Computed values

Sn2GeSiO8 [Pm] was studied in r2SCAN (remark: doubtful: it includes the strain energy of another functional's geometry), where its formation energy equals -2.04 eV atom⁻¹.

InGaNAs [P3m1] was studied in WC, where its formation energy equals -0.19 eV atom⁻¹.

Within MACE-MPA-0+D3(BJ) (machine-learned potential), HfZrCl8 [P-1] (2 + 2 superlattice) is found to have a formation energy of -2.04 eV atom⁻¹.

In4P2SbAs [Pmm2] (2 + 2 superlattice) was studied in PBEsol, where its crystallographic density Dx equals 5.274 g cm⁻³, its average distance from each atom to its closest neighbor equals 2.607 Å, its lattice constant a equals 4.303 Å, its unit cell dimension b equals 17.24 Å, its lattice parameter c equals 6.094 Å and its mean nearest-neighbour (NN) distance of arsenic for a coordination number of 4 equals 2.632 Å.

A sheet of HfSTe (two layers, turned 180°, Te over Te) was studied in optB86b-vdW, where its near-Fermi-level density of states (DOS, window half-width ≈ 0.2 eV) equals 0.228 states/eV per atom.

TiMo2RuCN [Imm2] (1 + 1 superlattice) was studied in PBEsol, where its formation energy equals -0.38 eV atom⁻¹.

Hg2Zn2TeSSe2 [P3m1] (3 + 3 superlattice) was studied in SevenNet-l3i5 (machine-learned potential), where its average volume per atom equals 27.6 Å³ per atom.

Within PBE, Ba2SnGeO6 [P4/mmm] (1 + 1 superlattice) is found to have an average volume per atom of 14.0 Å³ per atom.

In6PNAs4 [Pmm2] (2 + 2 superlattice) was studied in PBEsol, where its crystallographic density Dx equals 5.681 g cm⁻³, its average distance from each atom to its closest neighbor equals 2.449 Å, its lattice constant a equals 4.156 Å, its unit cell dimension b equals 12.52 Å, its lattice parameter c equals 11.61 Å and its mean nearest-neighbour (NN) distance of nitrogen for a coordination number of 4 equals 2.257 Å.

A 2D sheet of vanadium ditelluride was studied in PW91, where its near-Fermi-level density of states (DOS, window half-width ≈ 0.2 eV) equals 0.570 states/eV per atom, its spin polarization P close to the Fermi level equals 1.89 % and its maximum local spin moment equals 1.152 Bohr magnetons.

Within SCAN, In2AsSb [P-4m2] (remark: doubtful: it includes the strain energy of another functional's geometry) is found to have a formation energy of -0.24 eV atom⁻¹.

Within PW91, VCo3 [I4/mmm] (remark: doubtful: it includes the strain energy of another functional's geometry) is found to have a formation energy of -0.11 eV atom⁻¹.

Ge4S2TeSe [Pm] (2 + 2 superlattice) was studied in PBEsol (remark: doubtful: the gap is so narrow that the bands may be inverted), where its CBM effective mass equals 0.16 m_e.

K2AgP [Cmcm] was studied in optB88-vdW, where its computed band gap Eg equals 1.23 eV.

CdMgZn2Se2S2 [Cmm2] (1 + 1 superlattice) was studied in PBE0, where its computed band gap Eg equals 3.14 eV.

Within optB88-vdW, Sn2TeSe [P4/mmm] is found to have a formation energy of -0.38 eV atom⁻¹.

Y2ScInN4 [R-3m] (2 + 2 superlattice) was studied in PBE (remark: doubtful: it includes the strain energy of another functional's geometry), where its formation energy equals -1.22 eV atom⁻¹.

Within PBEsol, Zn2TeS [Cm] is found to have an average volume per atom of 23.4 Å³ per atom.

Within PBEsol, CuRh [R-3m] (2 + 2 superlattice) is found to have a crystallographic density Dx of 10.94 g cm⁻³, an average distance from each atom to its closest neighbor of 2.557 Å, a lattice constant a of 2.634 Å, a lattice parameter c of 25.22 Å, a mean nearest-neighbour (NN) distance of rhodium for a coordination number of 12 of 2.633 Å and a mean nearest-neighbour (NN) distance of copper for a coordination number of 12 of 2.596 Å.

In the lab, TiCo2Al (Fm-3m) shows an ordered moment of 0.35 μB (for Co). Within r2SCAN, TiCo2Al [P4/mmm] is found to have a near-Fermi-level density of states (DOS, window half-width ≈ 0.4 eV) of 0.346 states/eV per atom, a spin polarization P close to the Fermi level of 59.09 % and a maximum local spin moment of 1.027 Bohr magnetons.

Within PBE+D3(BJ), TaSSe [P-6m2] (remark: doubtful) is found to have a near-Fermi-level density of states (DOS, window half-width ≈ 0.4 eV) of 0.639 states/eV per atom.

Ag2AlGaTe4 [P3m1] (1 + 1 superlattice) was studied in PBEsol, where its crystallographic density Dx equals 5.635 g cm⁻³, its average distance from each atom to its closest neighbor equals 2.632 Å, its lattice constant a equals 4.404 Å, its lattice parameter c equals 14.43 Å, its mean nearest-neighbour (NN) distance of aluminum for a coordination number of 4 equals 2.708 Å and its mean nearest-neighbour (NN) distance of gallium for a coordination number of 4 equals 2.712 Å.

Within PET-OMAD-S (machine-learned potential), CsCuS2 [Cmcm] is found to have a formation energy of -0.59 eV atom⁻¹.

Within PBE, Al2SbAs [Pca21] (2 + 2 superlattice) is found to have a CBM effective mass of 0.17 m_e.